Calculated properties

When Sc2MnS4 in Fd-3m is calculated with PBE, the net magnetization is 0.00 μB per atom. We ran vdW-DF-cx on Al2MgH8 in P1 (NSP calculation) and found that its heat of formation is -0.02 eV per atom. Experimentally, Al2MgH8 (P-3m1) has a formation enthalpy of -70.6 kJ/mol (at 298.15 K).